Computed values

When the Ba1 Ga1 Li1 P2 (100) surface (C2/m, monoclinic) (16.2 Å thick film) is calculated with HSE12, the electron affinity χ is 2.39 eV.
We ran r2SCAN meta-GGA on Ce1 Co1 Sb2 (P4/nmm, tetragonal) (remark: doubtful) and found that its magnetization M is 0.15 μB/atom.
When a neutral fluorine interstitial defect (F_i) in Mn1 S6 Te2 (C2/m, monoclinic) (27-site supercell) is calculated with r2SCAN+rVV10, the maximum displacement of a host atom from its unrelaxed position is 1.349 Å.
We ran DFT (PBEsol) on a scandium atom occupying a zirconium lattice site (Sc_Zr) in Al3 Fe1 Zr2 (R-3m, rhombohedral) (1 out of 8) and found that its DOS near E_F (about ±0.4 eV) is 0.941 states/eV per atom, its spin polarization P close to the Fermi level is -9.64 %, its total spin magnetic moment of the cell is 5.904 μ_B and its max. atomic spin moment m_s is 1.766 μ_B.
We ran MACE-MPA-0 (machine-learned potential) on a neutral molybdenum monovacancy (v_Mo) (site 2 of 2) in ordered MoVS3.5Se0.5 (P3m1, trigonal) (36 atoms per supercell, pure elements as reference) (remark: doubtful: it includes the strain energy of another functional's geometry) and found that its ΔE_f is 5.47 eV.
When Cu3 Mo3 O12 W1 Y1 (R-3, rhombohedral) is calculated with MACE-MPA-0 (machine-learned potential), the polycrystalline shear wave velocity is 3.053 km s⁻¹ and the Debye temperature from elastic constants is 452.2 K.
When the Au1 O1 P2 Y2 (110) surface (C2/m, monoclinic) (3.8 Å thick film) is calculated with HSE06 hybrid DFT, the computed smallest valence-to-conduction band gap at the same k-point is 1.527 eV.
We ran r2SCAN+SOC on C2 Hf2 Ti1 (C2/m, monoclinic) (remark: doubtful: it includes the strain energy of another functional's geometry) and found that its heat of formation is -0.92 eV atom⁻¹.
We ran HSE06 hybrid DFT on a silicon atom occupying an antimony lattice site (Si_Sb) in Pd1 Pt1 Sb2 (P-3m1, trigonal) (1 out of 18) and found that its substitution energy is -0.25 eV.
When Co3 Mn1 (I4/mmm, tetragonal) is calculated with PBEsol+SOC (remark: doubtful), the DOS near E_F (about ±0.2 eV) is 1.268 states/eV per atom, the max. atomic spin moment m_s is 2.207 μ_B and the largest absolute orbital contribution to an atom's magnetic moment is 0.043 μ_B. Experiment gives Co0.75Mn0.25 (alloy, Fm-3m) an ordered moment of 0.6 μB (for Co, average moment).
When a gallium atom occupying a tin lattice site (Ga_Sn) in Au2 Pd1 Sn3 (R-3c, rhombohedral) (x_Ga = 8.33%) is calculated with r2SCAN meta-GGA, the a-axis length is 7.293 Å, the lattice parameter c is 16.85 Å, the ⟨d_NN⟩ (dopant site, 6-fold coordination) is 2.710 Å and the volume change per atom is -1.419 %.
When an indium atom occupying an antimony lattice site (In_Sb) (3-fold site) in kagome KV3Sb5 (1 out of 15) is calculated with PBEsol+DMFT, the maximum PM-phase persistent d-shell moment is 0.321 μ_B and the maximum short-time (τ = 0) d-shell moment is 1.917 μ_B.